Calculated properties

Q: What does optB88-vdW give for a two-dimensional crystal of WMoS2Te2 (space group P2/m) (number of layers: 2)?
A: The ionization potential is 5.98 eV.

Task: estimate the HSE06 result for TiTaO4(001) (space group P2/c) (10.0 Å thick film).
Answer: EA 3.27 eV

Task: estimate the HSE06 result for ZnP2 (space group Pna2_1).
Answer: strong-absorption edge at α = 10 × 10⁴ cm⁻¹ 3.048 eV, R(589 nm) 27.33 %, index of refraction at 589 nm 3.191, extinction coefficient k at 589 nm 0.000, index of refraction at 193 nm 2.537 and extinction coefficient k at 193 nm 2.654
As measured, ZnP2 (P41212) has a refractive index of 3.28 (single crystal, at 632.8 nm, in the basal plane, 293 K).

Q: What does PBEsol give for the point defect Na_Ta in Ta2O5 (space group Cmmm) (1 out of 8) (remark: doubtful)?
A: The substitution energy is 12.28 eV.

Task: estimate the r2SCAN result for a (101) film of Sr6Sb3O2 (about 15 Å thick (on the ordered crystal's own axes), with S for the outermost O).
Answer: near-Fermi-level density of states (DOS, window half-width ≈ 0.2 eV) 0.571 states/eV per atom

Q: What does HSE06 give for a neutral Ta vacancy (4-fold site) in Ta4IrC2 (space group Cmcm) (42-atom cell, from the pure elements) (remark: doubtful: it includes the strain energy of another functional's geometry)?
A: The energy of formation is 5.24 eV.

Task: estimate the B3LYP result for Rb2K2CdBi2 (space group R-3m).
Answer: calculated max. energy gap near EF 1.304 eV and calculated E_gap (HOMO-LUMO) 1.304 eV

Q: What does r2SCAN+SOC give for Nb4VGa3(101) (space group I4/mcm) (4.4 Å thick film)?
A: The work function is 3.92 eV.

Task: estimate the PBEsol result for a film, in (10-10) orientation, of Y3CuAl5 (roughly 12 angstroms thick, using the ordered phase's crystallographic axes, outermost yttrium atoms replaced by lanthanum).
Answer: mean NN distance 2.746 Å, thickness t measured between outermost atomic centres 11.21 Å and distance from a substituted site to the nearest host atom in the film 2.907 Å

Q: What does PET-MAD-S 1.6 (machine-learned potential) give for the point defect Se_Te in Ca3NTe (space group R-3m) (1 out of 7)?
A: The substitution energy is -0.11 eV.

Q: What does PBEsol give for ordered InP0.5As0.5(11-20) (space group P-6m2) (7.7 Å thick film)?
A: The work function is 5.38 eV.

Task: estimate the HSE06 result for a neutral W vacancy in Ti2WNi (space group P4/mmm) (32-atom cell, from the pure elements) (remark: doubtful: it includes the strain energy of another functional's geometry).
Answer: energy of formation 2.15 eV

Task: estimate the rev-vdW-DF2 result for the neutral point defect Va_Se (site 1 of 4) in Ta2MoSe4Te2 (space group P3m1) (pure-element reservoirs, 36-atom supercell) (remark: doubtful: it includes the strain energy of another functional's geometry).
Answer: energy of formation 2.61 eV

Q: What does HSE06 give for Sc4FeZn3(110) (space group P4/mmm) (4.5 Å thick film)?
A: The work function is 3.41 eV.

Q: What does SevenNet-l3i5 (machine-learned potential) give for Sr3CoC3N3 (space group P63/m)?
A: The formation enthalpy is -0.69 eV per atom.

Q: What does rev-vdW-DF2 give for Sc2FeAl4Ge2 (space group I4/mmm)?
A: The average volume per atom is 17.0 Å³ per atom.

Q: What does HSE12s give for the neutral point defect Ir_Zr in Zr4MoIr3 (space group I4/mmm) (periodic cell with 32 atoms)?
A: The near-Fermi-level density of states (DOS, window half-width ≈ 0.4 eV) is 0.414 states/eV per atom.

Task: estimate the LDA result for a neutral S-on-Se antisite (site 1 of 5) in In4Ga4S3Se5 (space group P3m1) (48-atom cell, from the pure elements) (remark: doubtful: it includes the strain energy of another functional's geometry).
Answer: energy of formation -0.35 eV

Q: What does r2SCAN+rVV10 give for Zr substituting for Sc (3-fold site) in Sc4InN3 (space group P63/mmc) (1 in 24)?
A: The near-Fermi-level density of states (DOS, window half-width ≈ 0.4 eV) is 0.250 states/eV per atom.

Q: What does HSE06 give for RbAgHgSe2(010) (space group C2/m) (6.6 Å thick film)?
A: The ionization potential is 4.80 eV.

Q: What does PET-OMAD-S (machine-learned potential) give for the point defect Ga_Zn in BaZnSn (space group P6_3/mmc) (1 out of 8)?
A: The substitution energy is -0.24 eV.

Q: What does PBEsol give for the neutral point defect O_i in VAu (space group P4/nmm) (periodic cell with 32 atoms)?
A: The near-Fermi-level density of states (DOS, window half-width ≈ 0.4 eV) is 1.016 states/eV per atom.

Q: What does PBEsol give for a (110) film of Mg3Zn2In (about 9 Å thick (on the ordered crystal's own axes), with Ag for the outermost Mg)?
A: The mean NN distance is 2.816 Å, the thickness t measured between outermost atomic centres is 7.478 Å and the distance from a substituted site to the nearest host atom in the film is 2.721 Å.

Task: estimate the PBEsol result for PdPtSe4 (space group P2_1/c).
Answer: formation enthalpy -0.27 eV per atom

Task: estimate the r2SCAN result for LaGa3(010) (space group C2/m) (10.6 Å thick film).
Answer: near-Fermi-level density of states (DOS, window half-width ≈ 0.2 eV) 0.375 states/eV per atom

Q: What does optB86b-vdW give for a neutral Ba interstitial in Ba4ZnAl (space group P4/mmm) (24-atom cell)?
A: The near-Fermi-level density of states (DOS, window half-width ≈ 0.4 eV) is 1.075 states/eV per atom.

Q: What does HSE12 give for NaC(010) (space group Immm) (10.8 Å thick film)?
A: The ionization potential is 6.31 eV.

Task: estimate the r2SCAN+SOC result for the neutral point defect Va_Zn (next to 3 Pd, 4 Pt and 1 Zn) in Pt3Pd2Zn4 (space group P-3m1) (periodic cell with 36 atoms).
Answer: near-Fermi-level density of states (DOS, window half-width ≈ 0.4 eV) 0.342 states/eV per atom

Task: estimate the r2SCAN result for the (10-10) surface of Sc3FeGa3Sn2 (space group P-62m) (6.0 Å film).
Answer: E_surf 1.01 J/m^2

Task: estimate the PBEsol result for NbSiSb(101) (space group P4/nmm) (9.9 Å thick film).
Answer: near-Fermi-level density of states (DOS, window half-width ≈ 0.2 eV) 0.717 states/eV per atom

Task: estimate the LDA result for Mg6InGa5 (space group C2/m).
Answer: near-Fermi-level density of states (DOS, window half-width ≈ 0.4 eV) 0.341 states/eV per atom

Q: What does r2SCAN give for the point defect S_P (next to 3 Ti and 3 V) in TiV3C2P2 (space group P3m1) (1 out of 8)?
A: The near-Fermi-level density of states (DOS, window half-width ≈ 0.4 eV) is 0.402 states/eV per atom.